Q: What does r2SCAN give for NbMo (Cmmm)?
A: The average volume per atom is 16.7 A^3/atom.

Task: estimate the r²SCAN+rVV10 result for CuS2 (Cmcm) (pressurized to 20 GPa).
Answer: average volume per atom 13.0 A^3/atom
Experiment gives CuS2 (P21) at ambient pressure a volume of 15.46 Å³/atom (293 K, diffraction).